| Compound | Symmetry | Case | Functional | Remark | Highest Γ-point phonon frequency [cm^-1] | measured |
|---|---|---|---|---|---|---|
| full-Heusler VCo2Si | - | - | LDA | without LO-TO splitting | 338 | - |
| AuBa2SbS4 | Pmmm, No. 47 | - | PET-OMAD-S (machine-learned potential) | without LO-TO splitting | 298 | - |
| TiSiC2 | R3m, No. 160 | - | r2SCAN | without LO-TO splitting | 767 | - |
| B4 ZnO | - | uniaxial strain ε = -0.5% along [11-20] | Tersoff (force field) | without LO-TO splitting | 670 | unstrained ZnO (P63mc): highest zone-centre phonon 551.7 cm⁻¹ (single crystal, 10 K, inelastic neutron scattering) |
| rhombohedral Sb | R-3m, No. 166 | at a pressure of 1.5 GPa | r2SCAN | without LO-TO splitting | 154 | Sb (rhombohedral beta-antimony, R-3m) at ambient pressure: highest zone-centre phonon 150.1 cm⁻¹ (Raman microscopy) |
| Ag2S | Cmcm | +1.2% biaxial strain in the (100) plane | PBEsol | without LO-TO splitting | 300 | - |
| Al2ThC | R-3m, No. 166 | - | r2SCAN | without LO-TO splitting | 1042 | - |
| LuYO3 | R-3c, No. 167 | - | SevenNet-0+D3(BJ) (machine-learned potential) | without LO-TO splitting | 646 | - |
| ordered In0.5Al0.5N | P3m1, No. 156 | - | PBE | without LO-TO splitting | 690 | - |
| Ti2TaN3 | P-6m2, No. 187 | - | MACE-MPA-0 (machine-learned potential) | without LO-TO splitting | 538 | - |
| CrCl3 | - | sheet, +3% biaxial strain in its plane | MACE-MPA-0 (machine-learned potential) | without LO-TO splitting | 334 | - |
| zinc-blende SiGe | F-43m | +1% biaxial strain in the (001) plane, other dimensions held | r2SCAN | without LO-TO splitting | 407 | Si0.5Ge0.5 (diamond-type random alloy, Fd-3m): highest zone-centre phonon 490 cm⁻¹ (film, 300 K, Raman scattering) |